Computed values

1. rock-salt silver bromide: GGA-PBEsol compression modulus 53 GPa [expt.: bulk modulus 40.5 GPa (rock salt, single crystal, 300 K, adiabatic, from single-crystal elastic constants, ultrasonic pulse)]
2. CsCl-type nickel monoaluminide, at 7.5 GPa: PET-OMAD-S (machine-learned potential) compression modulus 190 GPa [expt.: NiAl (Pm-3m) at ambient pressure: bulk modulus 158 GPa]
3. Al$_{3}$Pt$_{2}$ in P$\bar{3}$m1, no. 164: PET-OMAD-S (machine-learned potential) compression modulus 152 GPa
4. RhPd$_{3}$ in Pm$\bar{3}$m, no. 221: GGA-PBEsol compression modulus 226 GPa
5. PbSnNb$_{6}$ in Pm$\bar{3}$, no. 200: PET-MAD-S 1.6 (machine-learned potential) compression modulus 139 GPa
6. Co$_{6}$WTi in P$\bar{6}$m2, no. 187: GGA-PBEsol compression modulus 278 GPa
7. ordered Mg$_{0.5}$Cd$_{0.5}$Te in P$\bar{4}$m2, no. 115: PET-OMAD-S (machine-learned potential) compression modulus 38 GPa
8. BAlP$_{2}$ in P3m1, no. 156: GGA-PBEsol compression modulus 108 GPa